With EAM (force field), we obtain for cubic CuNi3 (Pm-3m) an atomic volume of 11.1 Å3/atom.
With GGA-PBEsol, we obtain for trigonal GaAlP2 (P3m1) (at 4 GPa) an atomic volume of 19.4 Å3/atom.
Calculations on rhombohedral SnGe2Si2 (R3m) (at 4 GPa) with GFN1-xTB (tight binding) yield an atomic volume of 23.7 Å3/atom.
In experiments on unstrained Tl3AsSe3 (R3m), the volume is 28.50 Å³/atom (diffraction). Calculations on rhombohedral Tl3AsSe3 (thallium arsenic selenide) (R3m) (-2% biaxial strain in the (10-10) plane) with WC yield an atomic volume of 28.0 Å3/atom.
Calculations on orthorhombic CuInSTe (I212121) with AM05 yield an atomic volume of 25.7 Å3/atom.
With rSCAN, we obtain for B2 cesium bromide an atomic volume of 40.3 Å3/atom.
Calculations on trigonal ScBP2 (P3m1) with DFT-LDA yield an atomic volume of 15.3 Å3/atom.
Calculations on Li2TaNbO6 (R3) with GGA-PBEsol yield an atomic volume of 10.5 Å3/atom.
With PBEsol+D3(BJ), we obtain for trigonal Al2NP (P3m1) (+1% biaxial strain in the (0001) plane) an atomic volume of 15.0 Å3/atom.
With r²SCAN, we obtain for Cr3NiPb4 (P-3m1) an atomic volume of 22.4 Å3/atom.
With revPBE, we obtain for wurtzite SiGe (+3% biaxial strain in the (0001) plane) an atomic volume of 24.0 Å3/atom.
With vdW-DF-C09, we obtain for InGa2As3 (P3m1) (+0.8% biaxial strain in the (10-10) plane) an atomic volume of 25.4 Å3/atom.
In experiments on Pd (Fm-3m), the volume is 14.71 Å³/atom (diffraction). With optB86b-vdW, we obtain for Pd (palladium) an atomic volume of 14.9 Å3/atom.
With DFT-LDA, we obtain for hexagonal YNi4B (P6/mmm) (+2.4% biaxial strain in the (10-10) plane) an atomic volume of 11.9 Å3/atom.
As measured, Ru (P63/mmc) has a volume of 13.55 Å³/atom (diffraction). Calculations on hcp Ru (P63/mmc) with PET-MAD-S 1.6 (machine-learned potential) yield an atomic volume of 13.5 Å3/atom.
Calculations on tetragonal MnHgS2 (P-4m2) with PET-OMat-S (machine-learned potential) (remark: not the ground state) yield an atomic volume of 24.3 Å3/atom.
Experimentally, CsCl (Pm-3m) has a volume of 34.84 Å³/atom (diffraction). With optB88-vdW, we obtain for alpha-cesium chloride (Pm-3m) an atomic volume of 35.5 Å3/atom.
Calculations on orthorhombic In2GaSb3 (Imm2) (+1.6% uniaxial strain along [010]) with GGA-PBEsol yield an atomic volume of 32.5 Å3/atom.
Calculations on tetragonal KZnBi (P4/nmm) with SevenNet-0 (machine-learned potential) yield an atomic volume of 32.5 Å3/atom.
With r²SCAN, we obtain for tetragonal TiSiO4 (titanium orthosilicate) (P4122) an atomic volume of 20.3 Å3/atom.
With rigid-ion Morse (force field), we obtain for orthorhombic CaSrTi2O6 (Amm2) (remark: doubtful) an atomic volume of 11.7 Å3/atom.
With PET-OMat-S (machine-learned potential), we obtain for tetragonal Li3PS4 (lithium orthothiophosphate) (I-42m) (+1% uniaxial strain along [110]) an atomic volume of 19.9 Å3/atom.
With PBE+U, we obtain for tetragonal Cs2V4O9 (P42/m) an atomic volume of 17.8 Å3/atom.
In experiments on HfCo (Pm-3m), the volume is 15.84 Å³/atom (diffraction). With rev-vdW-DF2, we obtain for CsCl-type HfCo an atomic volume of 15.2 Å3/atom.
Calculations on InGaAl3P5 (Imm2) with PET-OMat-S (machine-learned potential) yield an atomic volume of 21.9 Å3/atom.
With GFN1-xTB (tight binding), we obtain for rhombohedral In5Ga2PAs6 (R3m) (+1.5% biaxial strain in the (0001) plane) an atomic volume of 26.6 Å3/atom.
In experiments on unstrained W (Im-3m), the volume is 15.85 Å³/atom (diffraction). With PW91, we obtain for W (Im-3m) (-0.75% biaxial strain in the (110) plane) an atomic volume of 16.1 Å3/atom.
Calculations on hexagonal Ga2SeS (P63mc) with PBE+D3(BJ) yield an atomic volume of 23.0 Å3/atom.
Calculations on orthorhombic PbSnSSe (Amm2) (-2% uniaxial strain along [100]) with rev-vdW-DF2 yield an atomic volume of 26.3 Å3/atom.
Measurements on CaFCl (P4/nmm) at ambient pressure find a volume of 17.23 Å³/atom (diffraction). With GGA-PBE, we obtain for matlockite-type CaFCl (at 5 GPa) an atomic volume of 16.5 Å3/atom.
With GGA-PBE, we obtain for tetragonal HfSn3O8 (P-4m2) an atomic volume of 11.9 Å3/atom.
With PBE+D3(BJ), we obtain for monoclinic Mo3ReS8 (Pm) (-0.8% biaxial strain in the (001) plane) an atomic volume of 16.9 Å3/atom.